DFT results

With B3LYP, we obtain for Cd2STe (space group P3m1) (biaxial ε_∥ = +3%, (0001) plane) a calculated energy gap of 1.34 eV.
Calculations on Mg2O3Zn (space group I4/mmm) with PBEsol yield a static dielectric constant of 13.7.
Calculations on HfNbSi (space group Pnma) with PBE yield a volume of 17.8 Å³/atom.
Calculations on Cu5CdO6 (space group Cm) with r2SCAN yield a N(E) within ~0.4 eV of E_F of 0.466 states/eV per atom.
Calculations on AsIZn2 (space group P-6m2) with LDA yield a calculated energy gap of 0.00 eV.
With PW91, we obtain for Ni (space group Fm-3m) a N(E) within ~0.2 eV of E_F of 1.690 states/eV per atom, an average Fermi velocity of 2.815 10⁵ m/s, a spin polarisation in the vicinity of the Fermi level of -79.36 % and a max. atomic spin moment m_s of 0.636 Bohr magnetons. In experiments on it, the ordered moment is 0.6 μB (for Ni, reduced to saturation at 0 K).
Calculations on BCdNaO3 (space group C2/c) (in the NaMgBO3 lattice) with r2SCAN yield a ⟨d_NN⟩ of 1.629 Å and a mean distance d_avg of the 6 nearest atoms from the Cd site of 2.162 Å.
Calculations on 14H-CSi (biaxial ε_∥ = -3%, (10-10) plane) with GFN1-xTB (tight binding) yield a volume of 10.8 Å³/atom. As measured, unstrained CSi (P3m1) has a volume of 10.35 Å³/atom (diffraction).